[r2SCAN] cubic Zn7Ag (space group Fm-3m): enthalpy of formation = 0.03 eV per atom
[r2SCAN] PaAu2Tl (space group Fm-3m): enthalpy of formation = -0.30 eV per atom
[LDA] rhombohedral scandium monoboride (space group R-3m): enthalpy of formation = -0.67 eV per atom
[r²SCAN+rVV10] Cs2Ag3I7 (space group Pm): enthalpy of formation = -0.72 eV per atom
[rev-vdW-DF2] GaAlS2 (space group P3m1): enthalpy of formation = -0.82 eV per atom
[r2SCAN] SnBi (space group P-3m1): enthalpy of formation = 0.05 eV per atom
[PBEsol] hexagonal Ti2Sc3Sb3 (space group P63/mcm): enthalpy of formation = -0.84 eV per atom
[r2SCAN] tetragonal lithium gallate (space group I41/amd): enthalpy of formation = -2.14 eV per atom
[r2SCAN] hexagonal Co3GdB2 (space group P6/mmm): enthalpy of formation = -0.37 eV per atom
[r2SCAN] cubic CrInCs2I6 (space group Fm-3m): enthalpy of formation = -1.10 eV per atom
[r²SCAN+rVV10] hexagonal SnCuTi (space group P63mc): enthalpy of formation = -0.27 eV per atom
[r2SCAN] tetragonal CaAlCH (space group P4/nmm): enthalpy of formation = -0.38 eV per atom
[r²SCAN+rVV10] Tl2Pb5F12 (space group I4/mmm): enthalpy of formation = -2.43 eV per atom
[r2SCAN] orthorhombic Pd3Y2Ge4 (space group Cmcm), NSP calculation: enthalpy of formation = -0.78 eV per atom
[r2SCAN] triclinic MoRbO3F (space group P1): enthalpy of formation = -2.43 eV per atom
[r2SCAN] trigonal BiSmO2S (space group P3m1): enthalpy of formation = -2.22 eV per atom
[r2SCAN] tetragonal Ga2Zn2Ca (space group I4/mmm): enthalpy of formation = -0.37 eV per atom
[r²SCAN+rVV10] orthorhombic tin monosulfide (space group Cmc21): enthalpy of formation = -0.43 eV per atom; vs experiment: SnS (Pnma): formation enthalpy -100 kJ/mol (298 K)
[r2SCAN] Ra2PdZrO6 (space group R3m): enthalpy of formation = -2.56 eV per atom
[PBEsol] PdTa2Se6 (space group C2/m): enthalpy of formation = -0.71 eV per atom
[r2SCAN] hexagonal BeZr2P2 (space group P63/mmc): enthalpy of formation = -1.14 eV per atom
[r2SCAN] BN (space group F-43m): enthalpy of formation = -1.32 eV per atom; vs experiment: formation enthalpy -266.9 kJ/mol (powder, 298.15 K, fluorine bomb calorimetry)
[r²SCAN+U] rhombohedral CrBiF6 (space group R-3): enthalpy of formation = -2.73 eV per atom
[rev-vdW-DF2] monoclinic silver selenite (space group Cm): enthalpy of formation = -0.47 eV per atom; vs experiment: Ag2SeO3 (P21/c): formation enthalpy -365.26 kJ/mol
[r²SCAN+rVV10] tetragonal BiCdBaP (space group P4/nmm): enthalpy of formation = -0.73 eV per atom
[r²SCAN+rVV10] tetragonal CsBrClF (space group P4mm): enthalpy of formation = -1.61 eV per atom
[r²SCAN+rVV10] rhombohedral MgBi2I2 (space group R-3m): enthalpy of formation = -0.70 eV per atom
[r²SCAN+rVV10] cubic Pa3NaO8 (space group Pm-3m): enthalpy of formation = -3.74 eV per atom
[PBEsol] CsTiF5 (space group P4/mmm): enthalpy of formation = -3.33 eV per atom
[r²SCAN+rVV10] tetragonal AgRbTe (space group I41md): enthalpy of formation = -0.71 eV per atom
[r²SCAN+rVV10] orthorhombic BiHg2Cs2Sb (space group Pmm2): enthalpy of formation = -0.44 eV per atom
[r²SCAN+rVV10] tetragonal WO2F (space group P4/mmm): enthalpy of formation = -2.35 eV per atom